defect chalcopyrite Ga2CoS4
functional: r2SCAN meta-GGA
remark: without LO-TO splitting
highest optical phonon frequency at Γ: 359 1/cm

FeMn3 [Pmmm]
functional: r2SCAN meta-GGA
remark: has imaginary modes; without LO-TO splitting
highest optical phonon frequency at Γ: 259 1/cm

Mo2LiSbO8 [C2/c]
functional: r2SCAN meta-GGA
remark: without LO-TO splitting
highest optical phonon frequency at Γ: 946 1/cm

AuYGeS3 [Pnma]
functional: r2SCAN meta-GGA
remark: without LO-TO splitting
highest optical phonon frequency at Γ: 377 1/cm

NpPa6N12 [R-3]
functional: r2SCAN meta-GGA
remark: without LO-TO splitting
highest optical phonon frequency at Γ: 709 1/cm

VSnCa2O6 [P21/c]
functional: r²SCAN+U
remark: without LO-TO splitting
highest optical phonon frequency at Γ: 759 1/cm

CoP2O6 [C2/c]
functional: r²SCAN+U
remark: without LO-TO splitting
highest optical phonon frequency at Γ: 1262 1/cm

ZnSiP [Cm]
functional: r²SCAN+rVV10
remark: without LO-TO splitting
highest optical phonon frequency at Γ: 491 1/cm

ScZn2BiO6 [R3]
functional: r2SCAN meta-GGA
remark: without LO-TO splitting
highest optical phonon frequency at Γ: 642 1/cm

Dion–Jacobson layered perovskite Nb3Sr2CsO10
functional: r2SCAN meta-GGA
remark: has imaginary modes; without LO-TO splitting
highest optical phonon frequency at Γ: 943 1/cm

CsSn [P-43n]
functional: r2SCAN meta-GGA
remark: without LO-TO splitting
highest optical phonon frequency at Γ: 194 1/cm

K2C4O2S2·2H2O [P21/c]
functional: r²SCAN+rVV10
remark: without LO-TO splitting
highest optical phonon frequency at Γ: 3665 1/cm

Sr2As2O7 [C2/m]
functional: r2SCAN meta-GGA
remark: has imaginary modes; without LO-TO splitting
highest optical phonon frequency at Γ: 909 1/cm

TiBO3 [C2/c]
functional: r²SCAN+U
remark: without LO-TO splitting
highest optical phonon frequency at Γ: 1225 1/cm

ilmenite NiTiO3 [R-3]
functional: r²SCAN+U
remark: without LO-TO splitting
highest optical phonon frequency at Γ: 706 1/cm
measured: highest zone-centre phonon = 705 cm⁻¹ (powder, Raman spectroscopy)

Tl2WO4 [P-3m1]
functional: r2SCAN meta-GGA
remark: has imaginary modes; without LO-TO splitting
highest optical phonon frequency at Γ: 944 1/cm

SrZnAsO5H [P212121]
functional: r2SCAN meta-GGA
remark: without LO-TO splitting
highest optical phonon frequency at Γ: 3494 1/cm

Nb2TiO7 [Cm]
functional: r2SCAN meta-GGA
remark: has imaginary modes; without LO-TO splitting
highest optical phonon frequency at Γ: 1038 1/cm
measured: Nb2TiO7 (monoclinic Wadsley-Roth, C2/m): highest zone-centre phonon = 998.1 cm⁻¹ (powder, nanostructure, Raman spectroscopy)

MnH6S4O16 [P21/c]
functional: r²SCAN+U+rVV10
remark: without LO-TO splitting
highest optical phonon frequency at Γ: 3164 1/cm

MoO3 [Pc]
functional: r2SCAN meta-GGA
remark: without LO-TO splitting
highest optical phonon frequency at Γ: 1024 1/cm
measured: MoO3 (Pnma): highest zone-centre phonon = 1000 cm⁻¹ (298 K, b_u Mo-O1 stretch, infrared spectroscopy)

PtMgLa2O6 [R-3]
functional: r2SCAN meta-GGA
remark: without LO-TO splitting
highest optical phonon frequency at Γ: 697 1/cm

barium monoferrite (Fe2BaS4) [I4/m]
functional: r2SCAN meta-GGA
remark: has imaginary modes; without LO-TO splitting
highest optical phonon frequency at Γ: 400 1/cm

AlFeAg2O4 [P-3m1]
functional: r²SCAN+U
remark: without LO-TO splitting
highest optical phonon frequency at Γ: 715 1/cm

Ga4Fe3 [C2/m]
functional: r2SCAN meta-GGA
remark: without LO-TO splitting
highest optical phonon frequency at Γ: 293 1/cm

ZrAg2BaF8 [P2/m]
functional: r2SCAN meta-GGA
remark: has imaginary modes; without LO-TO splitting
highest optical phonon frequency at Γ: 557 1/cm

antiperovskite Mn3PdN [Pm-3m]
functional: r2SCAN meta-GGA
remark: without LO-TO splitting
highest optical phonon frequency at Γ: 613 1/cm

Sr-åkermanite (Sr2MgSi2O7) [P-421m]
functional: r2SCAN meta-GGA
remark: without LO-TO splitting
highest optical phonon frequency at Γ: 1007 1/cm
measured: highest zone-centre phonon = 1006 cm⁻¹ (powder, FT-IR absorption in KBr discs)

HfRhCa2O6 [P21/c]
functional: r2SCAN meta-GGA
remark: without LO-TO splitting
highest optical phonon frequency at Γ: 774 1/cm

alpha-TiNI
functional: r²SCAN+rVV10
remark: without LO-TO splitting
highest optical phonon frequency at Γ: 627 1/cm

GaHgSbTe [R3m]
functional: r²SCAN+rVV10
remark: without LO-TO splitting
highest optical phonon frequency at Γ: 212 1/cm

YAg2SbS4 [P2/m]
functional: r2SCAN meta-GGA
remark: has imaginary modes; without LO-TO splitting
highest optical phonon frequency at Γ: 283 1/cm

AgGdSrS3 [C2/m]
functional: r2SCAN meta-GGA
remark: has imaginary modes; without LO-TO splitting
highest optical phonon frequency at Γ: 294 1/cm